orthorhombic germanium(II) sulfide, +5.4% shear deformation between [100] and [010] / r2SCAN+rVV10 / direction-averaged hole mass mh (harmonic mean) 0.952 m_e / E_strain 4.518 meV/atom / shear stress 1.252 GPa [expt.: unstrained GeS (orthorhombic layered, Pnma): hole mass 2.44 m_e (along c, 77 K, ARPES)]
trigonal Ga3NP2 in P3m1, trigonal / WC / volume 17.5 Å3/atom
MoNi3 in Pmmn / DFT-PBEsol / average DOS within approximately ±0.2 eV of the Fermi level 0.792 states/eV per atom
Sr4Zn in I4/mmm / DFT-HSE06 / average DOS within approximately ±0.2 eV of the Fermi level 1.000 states/eV per atom / G_Hill 9.97 GPa / VRH-averaged elastic modulus E 24.38 GPa / second-order elastic constant C11 34.71 GPa / second-order elastic constant C12 0.27 GPa / second-order elastic constant C13 8.76 GPa
hexagonal Nb3Ir3Ge2Si in P-62m, hexagonal / DFT-PBEsol / crystallographic density Dx 12.58 g/cm³ / avg. NN distance rNN 2.530 Å / a 6.438 Å / unit cell dimension c 3.783 Å / average nearest-neighbor distance at the 12-coordinate Ir site 2.762 Å
Rh3Ni3Ru2Al8 in P4/mmm, +0.5% biaxial strain in the (001) plane / DFT-r2SCAN / volume 12.8 Å3/atom
monoclinic Pb4Bi4Se5Te5 in Pm, monoclinic / DFT (LDA) (remark: doubtful: it includes the strain energy of another functional's geometry) / ΔHf -0.32 eV per atom
monoclinic sulfurous anhydride (SO2) in Cc, monoclinic / HSE06+D3 / calculated VBM–CBM gap 4.47 eV
orthorhombic Cu2MgCl4 in Aem2, orthorhombic / DFT-PBEsol / relative energy vs. I-42m ordering 20.71 meV/atom
orthorhombic Mg2HfZrRh2Ga2 in Fmm2, orthorhombic / DFT-r2SCAN / ΔHf -0.56 eV per atom
tetragonal Sr2Pd3CuBi4 in P-4m2, tetragonal, uniaxially strained by -2.4% along [100], zero transverse strain / HISS / average DOS within approximately ±0.2 eV of the Fermi level 0.372 states/eV per atom / E_strain 3.636 meV/atom / σ (uniaxial, tension positive) -2.143 GPa
Ag2ReF6 in P-3m1 / DFT-r2SCAN / ΔHf -1.79 eV per atom
monoclinic Cu3AgO4 in P2, monoclinic / DFT-r2SCAN / crystallographic density Dx 6.453 g/cm³ / avg. NN distance rNN 1.939 Å / a 5.936 Å / length of lattice vector b 5.992 Å / unit cell dimension c 6.014 Å / conventional unit-cell parameter β 119.3 degrees
orthorhombic Zr5C4O in Immm, orthorhombic / SevenNet-0 (machine-learned potential) (remark: without LO-TO splitting) / highest phonon wavenumber at q = 0 (without LO–TO splitting) 578 cm-1
CoTeBr in P3m1, on the lattice of RhTeBr / vdW-DF2 / second-order elastic constant C33 15.94 GPa / second-order elastic constant C44 4.97 GPa / Voigt-Reuss-Hill Poisson ratio ν_VRH 0.238
anatase hafnium(IV) oxide / DFT-PBEsol / volume 13.7 Å3/atom [expt.: HfO2 (P21/c): volume 11.53 Å³/atom (diffraction)]